First-principles data

CsGeI2Br (No. 47) (+2% [100] uniaxial strain, lateral dimensions fixed) was studied in GLLB-SC (remark: doubtful), where its average electron effective mass equals 0.25 m_e.
TiTaRu2 intermetallic (No. 51) was studied in DFT-r2SCAN, where its calculated band gap equals 0.00 eV.
CaCu2O4 (calcium copper oxide) (No. 88) ((001)-plane biaxial strain: -3%) was studied in DFT-PBEsol, where its strain energy equals 13.55 meV atom⁻¹ and its mean in-plane normal stress in the tension-positive convention equals -6.577 GPa.
Sr2TiSnO6 (strontium titanium tin oxide) (No. 225) (+2% axial strain in the [110] direction) was studied in DFT-PBEsol (remark: doubtful), where its average electron effective mass equals 2.55 m_e.
Within GW (G0W0 from PBE), hexagonal La2O3 (P-3m1) (+2.25% shear strain between [1-100] and [11-20]) is found to have a calculated minimum direct energy gap of 5.506 eV. Measurements on La2O3 (C-form, Ia-3) find an optical gap of 5.6 eV (film, onset of strong absorption, UV absorption edge).
Gd2O2Se (No. 164) (+1.5% axial strain in the [0001] direction) was studied in DFT-PBEsol, where its lowest Γ-point phonon frequency excluding acoustic modes (imaginary reported as negative) equals 101.1 1/cm.
rock-salt LiBr was studied in PBE+D3, where its static dielectric constant ε0 equals 16.1. Measurements on it find a static permittivity of 13.33.
Within PET-OMAD-S (machine-learned potential), Ca2N (R-3m) is found to have an average volume per atom of 24.8 Å³/atom. Experiment gives it a volume of 24.02 Å³/atom (298 K, diffraction).
A sheet of LuTaS2Se2 (+1% biaxial strain in its plane) was studied in WC, where its mean density of states in a window of roughly ±0.2 eV centred on EF equals 0.121 states/eV per atom.
Cd2Os2O7 (Fd-3m) was studied in DFT-PBEsol, where its heat of formation equals -1.11 eV/atom.
Ba4BiSb (barium bismuth antimonide) (No. 107) ((001)-plane biaxial strain: -1.6%) was studied in DFT-PBE, where its lattice parameter a equals 5.246 Å, its cell length c equals 19.32 Å, its volumetric mass density equals 5.498 g/cm³, its average nearest-neighbour interatomic distance equals 3.613 Å, its shortest Sb–X distance (X in the first shell) equals 3.583 Å and its first-shell Sb bond distance (max.) equals 3.813 Å.
Within DFT-PBE, Ba2Bi2O5 (barium bismuth oxide) (No. 14) ((001)-plane biaxial strain: +2.4%) (remark: doubtful) is found to have a hole effective mass (harmonic mean over directions) of 1.399 m_e.
rhombohedral NiS ((0001)-plane biaxial strain: -2%) was studied in RPBE, where its mean density of states in a window of roughly ±0.2 eV centred on EF equals 0.445 states/eV per atom.
An ultrathin sheet of AuGaBr4 (gold gallium bromide) was studied in DFT-HSE06, where its electron affinity χ equals 4.53 eV.
SnSiO4 (P21) (+3.6% uniaxial strain along [100], other dimensions held) was studied in AM05, where its hole effective mass (harmonic mean over directions) equals 4.600 m_e.
KNaI2 (potassium sodium iodide) (No. 166) was studied in PET-MAD-S 1.6 (machine-learned potential), where its heat of formation equals -1.72 eV/atom.
PbAl2TiO6 (lead aluminum titanium oxide) (No. 121) was studied in SevenNet-l3i5 (machine-learned potential), where its average volume per atom equals 10.3 Å³/atom.
Within PET-OMat-S+D3(BJ) (machine-learned potential), Hg2SeTe (P-4m2) (+3.6% shear strain between [110] and [001]) is found to have a lowest Γ-point phonon frequency excluding acoustic modes (imaginary reported as negative) of 11.90 1/cm.
Within revPBE, alpha-GaLiO2 (remark: doubtful: it includes the strain energy of another functional's geometry) is found to have a heat of formation of -1.75 eV/atom.
GaWN2 (gallium tungsten nitride) (No. 194) was studied in SevenNet-l3i5 (machine-learned potential), where its average volume per atom equals 10.7 Å³/atom.
MgZn2O3 (magnesium zinc oxide) (No. 8) (Cm chemical order, 44% hetero-pairs) was studied in DFT-r2SCAN (remark: doubtful: it includes the strain energy of another functional's geometry), where its heat of formation equals -2.08 eV/atom.
W2Mo2S7Se (Pm) was studied in r2SCAN+rVV10, where its calculated band gap equals 0.85 eV.
NbNiSi4 (niobium nickel silicide) (No. 22) (at 8 gigapascals) was studied in DFT (LDA), where its mean density of states in a window of roughly ±0.2 eV centred on EF equals 0.678 states/eV per atom.
An ultrathin sheet of Zr2SnTeS2Se3 was studied in DFT-PBEsol, where its calculated band gap equals 0.00 eV.
An ultrathin sheet of GeS (under an in-plane biaxial strain of -1.2%) was studied in HSE06@PBE, where its electron affinity χ equals 2.92 eV.
In2PI (No. 160) was studied in PBE+D3(BJ), where its heat of formation equals -0.16 eV/atom.
Within DFT-PBE, RuCuAl2 intermetallic (No. 123) ((100)-plane biaxial strain: -1%) (remark: without LO-TO splitting) is found to have a highest Γ-point phonon frequency of 408 1/cm.
Within DFT-PBEsol, Sr2ZrRuO6 (strontium zirconium ruthenium oxide) (No. 87) is found to have a spin polarization ratio near the Fermi energy of -94.64 % and a maximum local spin moment of 1.388 μB.
Fe3Co8Si5 (iron cobalt silicide) (No. 221) was studied in DFT-PBE, where its heat of formation equals -0.38 eV/atom.
Within DFT-PBE, Nd2Co3Si5 (neodymium cobalt silicide) (No. 72) is found to have a lattice parameter a of 9.649 Å, a b-axis lattice constant of 11.45 Å and a cell length c of 5.669 Å.
Within DFT-PBE, CaPbSn2O6 (calcium lead tin oxide) (No. 38) (at 8 gigapascals) is found to have a lattice parameter a of 4.107 Å, a b-axis lattice constant of 7.947 Å, a cell length c of 7.926 Å, a volumetric mass density of 7.455 g/cm³, an average nearest-neighbour interatomic distance of 2.138 Å and a shortest Pb–X distance (X in the first shell) of 2.533 Å.
Within rev-vdW-DF2, SnMoSe4 (P-3m1) is found to have a lattice parameter a of 3.632 Å, a cell length c of 12.13 Å, a volumetric mass density of 6.355 g/cm³ and an average nearest-neighbour interatomic distance of 2.644 Å.